First-principles data

Mn2CoNiGe2 (P-6m2), -0.5% biaxial strain in the (0001) plane / rev-vdW-DF2 / density of states within about 0.2 eV of the Fermi level 0.780 states/eV per atom / spin polarisation near the Fermi level -19.30 % / largest spin moment on one atom 2.582 μB / energy relative to the unstrained cell 0.881 meV/atom / mean in-plane stress, positive in tension -1.993 GPa
TiTa2NbRu4 (Cmmm), external pressure of 4 GPa / revPBE / density of states within about 0.2 eV of the Fermi level 0.898 states/eV per atom
Janus PtSSe (P3m1), +1.6% biaxial strain in the (0001) plane / PBE (remark: doubtful) / density of states within about 0.2 eV of the Fermi level 0.154 states/eV per atom
CoPtNi2Al4 (I4/mmm), -1.5% (001) biaxial strain / revPBE / density of states within about 0.2 eV of the Fermi level 0.484 states/eV per atom / spin polarisation near the Fermi level -22.99 % / largest spin moment on one atom 0.883 μB
SnPtSe4 (P-3m1) / r²SCAN+rVV10 / density of states within about 0.2 eV of the Fermi level 0.113 states/eV per atom
MgTiCo6C2 (P4/mmm), -1% [100] uniaxial strain / r²SCAN (remark: doubtful: the average over energy may be far from the value at the Fermi level itself, and can even change the other way) / density of states within about 0.2 eV of the Fermi level 0.436 states/eV per atom
Ag3Cu3Al2 (Pm) / LDA / density of states within about 0.2 eV of the Fermi level 0.265 states/eV per atom
TaW2N3 (R32) / PBEsol / density of states within about 0.2 eV of the Fermi level 0.441 states/eV per atom
In3Te2S (I4/mmm), external pressure of 3 GPa / LDA / density of states within about 0.2 eV of the Fermi level 0.422 states/eV per atom
Au3Fe (C2/m) / PBE / density of states within about 0.2 eV of the Fermi level 0.730 states/eV per atom / mean Fermi velocity 3.827 10⁵ m/s / spin polarisation near the Fermi level -63.43 % / largest spin moment on one atom 3.038 μB [experiment: Au3Fe (alloy, Fm-3m): ordered moment = 3 μB (for Fe, SQUID magnetometry)]
AuCuSn2 (Imm2), +1.5% (100) biaxial strain / PBE / density of states within about 0.2 eV of the Fermi level 0.348 states/eV per atom / energy relative to the unstrained cell 2.641 meV/atom / mean in-plane stress, positive in tension 1.348 GPa
TaPtSe4 (P2/m), external pressure of 1 GPa / LDA / density of states within about 0.2 eV of the Fermi level 0.572 states/eV per atom